Simulation summary

PBE+D4 run on ordered Mg0.75Zn0.25O in #221, at p = 15 GPa finished: calculated minimum direct band gap = 3.903 eV
PBEsol run on PbO, sheet, +1.5% uniaxial strain in its plane, at right angles to a shortest lattice vector finished: E_vac − E_VBM = 4.70 eV
PBE run on IrPtO4 in Cmmm, +1% uniaxial strain along [100] finished: unit cell dimension a = 6.499 Å, unit-cell parameter b = 6.470 Å, cell parameter along the c axis = 3.201 Å, density ρ = 11.13 g/cc, mean NN distance = 1.998 Å, shortest bond length from O to its first coordination sphere = 1.978 Å
PBE+D3(BJ) run on Ga2Al3As4P in #160 finished: harmonic mean of the directional hole effective masses = 0.195 mₑ
r²SCAN run on Nb2WCN2 in #107 finished: volume = 10.9 Å³ per atom
RPBE run on gamma-MoC, at p = 6 GPa (remark: without LO-TO splitting) finished: highest-frequency Γ mode without LO–TO splitting = 608 cm^-1
PBE+D3(BJ) run on CaMgPI in #160, in the unit cell of CaMgPBr finished: mean NN distance = 2.745 Å, average distance from the I site to its 6 nearest neighbors = 3.154 Å
LDA (VWN) run on CuNbO3 in #167 (remark: doubtful) finished: harmonic mean of the directional hole effective masses = 2.010 mₑ
PBE run on Ru2CoPtSi8 in #10 finished: density of states within about 0.4 eV of the Fermi energy = 0.408 states/eV per atom
GW (G0W0@PBE) run on InAlO3 in #194, +0.5% (0001) biaxial strain finished: calculated band gap Eg = 4.00 eV
PBEsol run on Cd2HgS3 in I-4m2, -2% biaxial strain in the (001) plane finished: volume = 24.8 Å³ per atom
PET-OMat-S+D3(BJ) (machine-learned potential) run on Hg2ZnTe3 in #5 finished: volume = 28.9 Å³ per atom
PBEsol run on ordered Hg0.5Zn0.5Te in #115, -0.75% strain applied along the [110] axis finished: volume = 31.1 Å³ per atom
rev-vdW-DF2 run on h-BN in #194, at p = 1 GPa finished: CBM effective mass = 0.49 mₑ
PBEsol run on MgCdZn2S4 in #156, -3% strain applied along the [0001] axis finished: energy relative to the unstrained structure = 5.442 meV per atom, uniaxial stress (tension positive) = -2.642 GPa
LDA run on NiMnSb in #119 (remark: not the ground state) finished: density of states within about 0.4 eV of the Fermi energy = 0.621 states/eV per atom, largest local magnetic moment (spin contribution) = 3.346 Bohr magnetons; vs measured: NiMnSb (F-43m): ordered moment 3.79 μB (for Mn, 15 K, polarized neutron scattering)
rVV10 run on CdO in #129, in the unit cell of SnO finished: density of states within about 0.2 eV of the Fermi energy = 0.624 states/eV per atom
PET-OMAD-S (machine-learned potential) run on body-centered cubic Ta, +1.5% equibiaxial strain in (001), other strain components zero finished: energy relative to the unstrained structure = 8.855 meV per atom, average of the two in-plane principal stresses (tension taken as positive) = 5.195 GPa
r²SCAN+rVV10 run on WMo2VS8 in #25 finished: calculated band gap Eg = 0.00 eV
PET-MAD-S 1.6 (machine-learned potential) run on Fe2Co in #155, -2.25% equibiaxial strain in (0001), other strain components zero finished: energy relative to the unstrained structure = 22.17 meV per atom, average of the two in-plane principal stresses (tension taken as positive) = -16.90 GPa
PBE+U run on LuV4Ag3O12 in C2/m finished: calculated Eg sampled on the k-grid (possibly larger than the full-zone gap, set to 0 when less than 0.1 eV) = 0.00 eV
MACE-MPA-0 (machine-learned potential) run on RuPt in #123 (remark: without LO-TO splitting) finished: highest-frequency Γ mode without LO–TO splitting = 158 cm^-1
PBE run on ordered In0.5Ga1.5O3 in #146 finished: calculated minimum direct band gap = 2.302 eV; vs measured: In0.5Ga1.5O3 (alloy, monoclinic beta-Ga2O3 type (dominant), C2/m): band gap 4.55 eV (film)
r²SCAN run on alpha-Sn finished: modulus of rigidity (Hill average) = 25.31 GPa, E_VRH = 63.59 GPa, C11 = 67.40 GPa, C12 = 31.54 GPa, C44 = 31.88 GPa, VRH Poisson's ratio = 0.256; vs measured: C11 69.1 GPa (α (diamond cubic)), C12 33 GPa (inelastic neutron scattering data), C44 36 GPa (gray tin (α), single crystal); Sn (I41/amd): Young's modulus 55 GPa (298 K), Poisson's ratio 0.33 (293 K, annealed); Sn (body-centred tetragonal, I41/amd): shear modulus 19 GPa
WC run on MgGeN2 in P3m1, at 8 GPa finished: volume = 11.4 Å³ per atom
rSCAN run on trigonal Te finished: lowest q = 0 optical phonon frequency ν_opt (minus sign if imaginary) = 84.02 cm^-1
GW (G0W0@PBE) run on SrHfO3 in #221, at p = 20 GPa finished: calculated band gap Eg = 5.81 eV; vs measured: SrHfO3 (cubic perovskite, Pm-3m) at ambient pressure: band gap 6.1 eV
r²SCAN run on Ce2YLuO6 in #6 (remark: doubtful: it includes the strain energy of another functional's geometry) finished: heat of formation = -3.79 eV per atom
HSE06@PBE run on witherite (BaCO3) in #62 finished: calculated minimum direct band gap = 6.422 eV
PBEsol run on B2 RuTi finished: volume = 14.1 Å³ per atom; vs measured: volume 14.42 Å³/atom (diffraction)
PBE run on ZnIn2Te4 in #82, +1.6% (001) biaxial strain finished: energy relative to the unstrained structure = 1.989 meV per atom, average of the two in-plane principal stresses (tension taken as positive) = 0.567 GPa
r²SCAN run on MgB2H8 in P42nm, -1% biaxial strain in the (100) plane finished: cell parameter along the c axis = 5.526 Å, density ρ = 0.973 g/cc, mean NN distance = 1.287 Å, shortest bond length from B to its first coordination sphere = 1.205 Å, maximum distance from B to its first-shell neighbors = 1.220 Å, out-of-plane strain ε⊥ for the (100) orientation = 1.177 %; vs measured: unstrained MgB2H8 (P42nm): a = 5.44, c = 6.15 Å (synchrotron powder X-ray diffraction); unstrained MgB2H8 (δ, P42nm): density 0.987 g/cm³